With r²SCAN, we obtain for NaPbP in P63/mmc a magnetization M of 0.00 μ_B/atom.
With at 0 K, r2SCAN, we obtain for Li2TiO3 in Imm2 a largest clamped electro-optic coefficient of 32.48 pm/V, a highest clamped EO figure of merit n³r of 363.0 pm/V and a constant-strain n³r normalised by the permittivity along the field for the most favourable direction of 11.43 pm/V.
Calculations on Mg6AuPb2 in P-62m with r²SCAN yield a density ρ of 6.18 g/cm^3, an E_coh of 2.42 eV atom⁻¹ and a DOS at EF of 0.286 per eV per atom.
With r²SCAN, we obtain for SrPtP in P63/mmc an rms electron velocity at the Fermi level of 6.61 10⁵ m/s.
With r²SCAN, we obtain for LuIrSi in Pnma a density ρ of 12.87 g/cm^3, an E_compound − E_competing phases of -86 meV atom⁻¹, an E_coh of 6.56 eV atom⁻¹ and a DOS at EF of 0.28 per eV per atom.
With r2SCAN+rVV10, we obtain for NdYSbTe3 in Pm (remark: 4f moments left out) a magnetization M of 0.00 μ_B/atom.
With r²SCAN, we obtain for gamma-LiFeO2 in I41/amd a theoretical minimum direct energy gap of 1.60 eV.
With r2SCAN+rVV10, we obtain for LiAlPo2 in P-4m2 a mean atomic volume of 32.1 A^3/atom.
Calculations on LiCdBS3 in P31 with G0W0@r2SCAN (with r2SCAN's spin-orbit coupling added) yield a minimum vertical band gap from one-shot GW with spin-orbit coupling of 4.62 eV and a lowest direct bandgap relative to the fundamental bandgap (one-shot GW with spin-orbit interaction) of 0.16 eV.
Calculations on TiFe in Pm-3m with phonons alone in PBEsol, at 300 K yield an electron λ_mfp(300 K) of 33.4 nm.
Calculations on SrBe3O4 in P-62c with r²SCAN yield a magnetization M of 0.00 μ_B/atom.
Calculations on CsTi2Sb2H in P4/mmm with r2SCAN+rVV10 yield a theoretical VBM–CBM gap of 0.00 eV.
Calculations on PaTe in R-3m with r²SCAN yield a largest local moment of 1.58 μB, a magnetic polarization J of 0.00 T, an absolute value of the spin polarization at EF of 0.0 % and a ferromagnetic stabilization energy relative to the lowest competing magnetic order of -87 meV per magnetic atom.
Experimentally, FeO(OH) (Pmn21) has a volume of 8.19 Å³/atom (diffraction). Calculations on epsilon-FeO(OH) in Pmn21 with a learned potential, at 300 K with vibrations, on a structure that the potential relaxed and DFT didn't yield a vibrationally corrected equilibrium volume at 300 K (machine learning interatomic potential) of 8.23 A^3/atom.
Calculations on Se2Cl2 in Aea2 with r2SCAN+D4 yield a Vzz(Cl) of 34.34 10²¹ V/m², an asymmetry parameter of the electric field gradient at the chlorine site of 0.07, a ³⁵Cl NQR frequency of 33.95 MHz and a ³⁵Cl quadrupolar coupling constant CQ of 67.83 MHz.
Calculations on Tl4SiS4 in P21/c with r2SCAN+rVV10 yield a bulk modulus B of 24 GPa.